| Crystal | Space group | Case | Theory | Result | observed |
|---|---|---|---|---|---|
| GeCl2 | C2/c | - | DFT-HSE06 | computed min. direct gap 2.91 eV | - |
| hexagonal La2O3(01-11) | - | - | DFT-r2SCAN | γ_surf 0.76 J/m^2 | - |
| Fe2NiIr | I4/mmm | - | DFT-r2SCAN | computed energy gap 0.00 eV | - |
| cubic AlCs3Cl6 | Fm-3m, cubic | - | r2SCAN+rVV10 | E_form -2.17 eV per atom | - |
| orthorhombic HF4N | Cmc2_1, orthorhombic | - | DFT-r2SCAN | E_form -0.89 eV per atom | - |
| orthorhombic BiLiSeBr2 | Cmcm, orthorhombic | - | r2SCAN+D4 | net spin moment 0.00 μB/atom | - |
| hexagonal AgPt | P6_3/mmc, hexagonal | - | DFT-PBEsol | phonon-limited resistivity along the most conductive direction at 300 K 4.12 uOhm cm; ratio of the resistivity along the least conductive direction to that along the most conductive 1.07; phonon-limited electrical resistivity at 77 K from the Ziman formula 0.77 uOhm cm; phonon-limited TCR at 300 K 0.35 % per K; electron mean free time in the Drude model at 300 K 23.8 fs; plasma frequency (PBEsol) 6.99 eV | - |
| LaSbTe | P4/nmm | - | DFT-r2SCAN | net spin moment 0.00 μB/atom | - |
| orthorhombic PbGeS3 | Cmc2_1, orthorhombic | - | r2SCAN+rVV10 | net spin moment 0.00 μB/atom | - |
| hexagonal Rb2GeCl6 | P6_3mc, hexagonal | - | DFT-r2SCAN | V/N 27.5 A^3/atom | - |
| cubic MnMgCs2Cl6 | Fm-3m, cubic | - | r2SCAN+U | E_form -2.09 eV per atom | - |
| tetragonal SnCaS2 | I4_1/amd, tetragonal | - | vdW-DF3-opt2 | V/N 23.7 A^3/atom | - |
| orthorhombic PtMgSi | Pnma, orthorhombic | wavelength: 633, thickness: 10 | DFT-PBE | plasma energy (minimum over polarisation directions) 4.43 eV; reflectivity at 633 nm 64 %; localized surface plasmon resonance quality factor −ε1/ε2 at 633 nm 0.59; color coordinate L* 79; a* (+ red, − green) 5; b* (yellowness/blueness) 4 | - |
| orthorhombic YSCl | Pmmn, orthorhombic | - | r2SCAN+rVV10 | E_form -2.55 eV per atom | - |
| CdBF4 | C2/m | - | DFT-r2SCAN | E_form -2.69 eV per atom | - |
| monoclinic Y2Ce3O9 | C2, monoclinic | NSP calculation | DFT-r2SCAN | V/N 14.2 A^3/atom | - |
| orthorhombic AlPS4 | P222, orthorhombic | - | DFT-HSE06 | computed min. direct gap 3.90 eV | - |
| cubic SnAs | Pm-3m, cubic | - | r2SCAN+rVV10 | ρ 7.22 g/cc; decomposition energy (negative if stable) 360 meV atom⁻¹; cohesive energy 3.00 eV per atom; DOS at the Fermi level 0.53 per eV per atom | - |
| antifluorite Mg2Si | - | - | r2SCAN+rVV10 | E_form -0.20 eV per atom | formation enthalpy = -67 kJ/mol |
| MgPt2Al | P4/mmm | - | r2SCAN, from the optical spectrum | Drude plasma energy ħω_p 6.52 eV | - |
| monoclinic La5B2N6 | C2/m, monoclinic | - | r2SCAN+rVV10, from the Fermi surface | average plasma frequency 1.94 eV | - |
| monoclinic GeTaN3 | C2/m, monoclinic | - | DFT-HSE06 | computed energy gap 1.69 eV | - |
| orthorhombic Zn3PdMgPr | Amm2, orthorhombic | - | PBEsol, quasi-harmonic to first order | direction-averaged linear CTE at 300 K from PBEsol 16.6 10⁻⁶/K; DFT-PBEsol average linear TEC in the range 300–1000 K 17.3 10⁻⁶/K; average Grüneisen parameter at 300 K (PBEsol) 1.86; PBEsol temperature derivative of pressure at constant volume at 300 K 4.09 MPa/K | - |
| trigonal NbIn3S2 | P-3m1, trigonal | - | optB86b-vdW | V/N 22.7 A^3/atom | - |
| monoclinic WOSCl | C2, monoclinic | - | r2SCAN+rVV10 | ferroelectric double-well depth 2.5 meV atom⁻¹; polarisation reversal barrier 2.5 meV atom⁻¹ | - |
| NbNS | P21/m | - | DFT-r2SCAN | clamped-ion permittivity ε∞ computed with the r2SCAN functional 11.88 | - |
| cubic HgAu2Sr | Fm-3m, cubic | - | PET-OMat, harmonic (on a structure that the potential relaxed and DFT didn't) | lowest zone-center optical phonon frequency (MLIP, imaginary shown as negative) 47 1/cm; highest Γ-point phonon frequency without LO-TO splitting (machine-learning potential) 120 1/cm; lowest cell-doubling zone-boundary phonon frequency (MLIP, imaginary modes shown as negative) -26 1/cm; largest imaginary phonon frequency from a machine-learning potential (given as negative, 0 if none) -26 1/cm; highest phonon frequency from a machine-learned interatomic potential 122 1/cm | - |
| KNO3 | R3m | - | r2SCAN+rVV10 | ρ 2.36 g/cc; decomposition energy (negative if stable) 7 meV atom⁻¹; cohesive energy 3.96 eV per atom | KNO3 (Pnma): cohesive energy = 1804.1 kJ/mol (enthalpy of atomisation at 298.15 K); KNO3 (orthorhombic, Pnma): density = 2.109 g/cm³ (289 K) |
| tetragonal ZrHgTe | P4/nmm, tetragonal | - | r2SCAN+rVV10 | ρ 9.87 g/cc; decomposition energy (negative if stable) 145 meV atom⁻¹; cohesive energy 3.65 eV per atom; DOS at the Fermi level 0.78 per eV per atom | - |
| trigonal Zn2Cu3Li | P-3m1, trigonal | - | PET-OMAD, Reuss's bound at 300 K, on a structure that the potential relaxed and DFT didn't | MLIP-predicted bulk modulus (Reuss average) at 300 K 92 GPa | - |
| tetragonal HgLi2O2 | I4/mmm, tetragonal | - | DFT-r2SCAN | computed min. direct gap 1.42 eV | - |
| hexagonal Ti2SiSb | P6_3/mmc, hexagonal | - | DFT-r2SCAN | net spin moment 0.00 μB/atom | - |